First-principles data

## Ca6MgCd3Ga2 (I4mm)
hybrid DFT (HSE06) results
computed bandgap: 0.00 eV

## ZnSiN$_{2}$ (R3m, rhombohedral), at p = 15 GPa
TASK results
computed bandgap: 1.85 eV

## CsLiMgS$_{2}$ (C2/m, monoclinic)
mTASK results
computed bandgap: 5.99 eV

## tetragonal SrTiO3 (I4/mcm), +2% uniaxial strain along [100], other dimensions held
PBEsol0 results
computed bandgap: 3.94 eV
expt.: SrTiO3 (perovskite, I4/mcm): band gap 3.25 eV (single crystal, 8 K, time-gated photoluminescence)

## KBiNb2O6 (P4mm)
DFT (r2SCAN) results
computed bandgap: 0.00 eV

## NaLiAg$_{2}$HfS$_{4}$ (P-42m, tetragonal), under biaxial strain of -1% in the (001) plane
evGW0@r2SCAN results
computed bandgap: 3.10 eV

## TiGeO4 (I-4m2), +2% biaxial strain in the (001) plane, other dimensions held
hybrid DFT (HSE06) results
computed bandgap: 3.95 eV

## ScGaF6 (Fm-3m)
DD-r2SCANH results
computed bandgap: 13.08 eV

## MgInAlO$_{4}$ (R3m, rhombohedral), ε_[0001] = -1%, uniaxial
r2SCAN+rVV10 results
computed bandgap: 3.30 eV

## CaMgO$_{2}$ (P4/nmm, tetragonal)
hybrid DFT (HSE06) results
computed bandgap: 4.37 eV

## Ga2AsSb (P3m1)
MS1 results
computed bandgap: 0.00 eV
expt.: GaAs0.5Sb0.5 (alloy, F-43m): band gap 0.81 eV

## Ba$_{2}$LaTaO$_{6}$ (C2/m, monoclinic), under biaxial strain of -3% in the (001) plane
MGGAC results
computed bandgap: 4.15 eV

## C2CdN2S2 (P21/c)
rVV10 results
computed bandgap: 2.66 eV

## InGa$_{2}$B$_{2}$P$_{5}$ (R3m, rhombohedral)
hybrid DFT (HSE06) results
computed bandgap: 0.77 eV

## InAlMo$_{2}$O$_{8}$ (P-3m1, trigonal), under biaxial strain of +1% in the (0001) plane, other dimensions fixed
DFT (r2SCAN) results
computed bandgap: 3.47 eV

## Hf$_{3}$Al$_{5}$B (R32, rhombohedral)
hybrid DFT (HSE06) results
computed bandgap: 0.00 eV

## Ag3O2 (R-3m)
hybrid DFT (HSE06) results
computed bandgap: 0.00 eV

## ZnIn$_{2}$S$_{2}$Se$_{2}$ (P1, triclinic), at p = 4 GPa
DFT (r2SCAN) results
computed bandgap: 1.77 eV

## InAl$_{3}$AsP$_{3}$ (Amm2, orthorhombic)
hybrid DFT (HSE06) results
computed bandgap: 1.62 eV

## Li4OI2 (I4/mmm)
hybrid DFT (HSE06) results
computed bandgap: 5.39 eV

## AsF$_{4}$ (P1, triclinic), at p = 4.5 GPa
vdW-DF-C09 results
computed bandgap: 4.01 eV

## NiMn (Pmmn, orthorhombic)
PBEsol+DMFT results
computed bandgap: 0.00 eV
expt.: NiMn (L1_0, P4/mmm): band gap 0 eV (a metal, no gap)

## B1 ZrC, under biaxial strain of -1.5% in the (110) plane
WC results
computed bandgap: 0.00 eV

## Au$_{3}$VTe$_{4}$ (P-43m, cubic), fixed Ag$_{3}$VTe$_{4}$ cell
RS-DDH results
computed bandgap: 1.05 eV